Computed values

tetragonal Sr₂Ca₃Bi₂O₂ (No. 115) by PBEsol -> volume 26 Å³ per atom
AlIn4GaP4As2 (Cm) by PBEsol -> volume 25 Å³ per atom
orthorhombic Hf₃Fe (No. 63) by PBEsol -> volume 19 Å³ per atom
triclinic Ag₂CdSnS₂Se₂ (No. 1) by PET-MAD-S 1.6 (machine-learned potential) -> volume 26 Å³ per atom
tetragonal Ta₈B₃P (No. 89) by PET-MAD-S 1.6 (machine-learned potential) -> volume 14 Å³ per atom
monoclinic copper germanate (No. 14) by SevenNet-l3i5 (machine-learned potential) -> volume 11 Å³ per atom [expt.: CuGeO3 (Pmma): volume 11.95 Å³/atom (diffraction)]
UB12 (Fm-3m) by PET-OMat-S (machine-learned potential) -> volume 8 Å³ per atom [expt.: volume 8.01 Å³/atom (diffraction)]
Mg2Al2S5 (C2/m) by r²SCAN+D3(BJ) -> volume 20 Å³ per atom
chalcopyrite AgGaS2 (I-42d) by SevenNet-l3i5 (machine-learned potential) -> volume 22 Å³ per atom [expt.: volume 21.30 Å³/atom (diffraction)]
orthorhombic nickel selenite (No. 62) by r2SCAN (remark: not the ground state) -> volume 11 Å³ per atom
monoclinic CsCN₅O₂ (No. 9) by HSE06 -> volume 18 Å³ per atom
monoclinic In₃GaTe₂Se₂ (No. 8) by rev-vdW-DF2 -> volume 32 Å³ per atom
Sc2Cu2Zn (P4/mbm) by PBEsol -> volume 16 Å³ per atom
monoclinic K₄HClBr₂ (No. 10) by HSE06 -> volume 33 Å³ per atom
monoclinic AlGa₄NP₄ (No. 8) by GFN1-xTB (tight binding) -> volume 20 Å³ per atom
La4Te2SeS5 (P1) by PET-OMAD-S (machine-learned potential) -> volume 25 Å³ per atom
trigonal HfNb₂Ir₉ (No. 164) by HSE06 -> volume 15 Å³ per atom
rhombohedral Mg₃VRh₄ (No. 166) by r2SCAN -> volume 14 Å³ per atom
monoclinic InGaAsSb (No. 8) by PET-MAD-S 1.6+D3(BJ) (machine-learned potential) -> volume 28 Å³ per atom
orthorhombic Cu₁₀AlZn₃Ga₂ (No. 38) by PET-OMAD-S (machine-learned potential) -> volume 12 Å³ per atom
orthorhombic titanium monosilicide (No. 63) by vdW-DF2 -> volume 16 Å³ per atom
triclinic Ag₂Ge₄As₅P (No. 1) by PBEsol -> volume 23 Å³ per atom
Bi2P2TeS (Pmn21) by PBEsol -> volume 24 Å³ per atom
rhombohedral BaPbZr₂O₆ (No. 146) by PBEsol -> volume 16 Å³ per atom
tetragonal Pt₄Ni (No. 87) by r2SCAN -> volume 15 Å³ per atom
WMo3P6SbAs (Cm) by r2SCAN -> volume 16 Å³ per atom
hexagonal MgNi₂In (No. 194) by LDA -> volume 14 Å³ per atom
tetragonal AgCuAl₂Se₄ (No. 121) by PBEsol -> volume 23 Å³ per atom
Sc2Mn2Ga2C (C2/m) by r2SCAN -> volume 14 Å³ per atom
monoclinic Cd₄SSe₃ (No. 12) by PBEsol -> volume 22 Å³ per atom
tetragonal Ba₈Ca (No. 139) by PET-MAD-S 1.6 (machine-learned potential) -> volume 62 Å³ per atom
triclinic CsS₃ (No. 2) by HSE06 -> volume 33 Å³ per atom [expt.: volume 30.64 Å³/atom (diffraction)]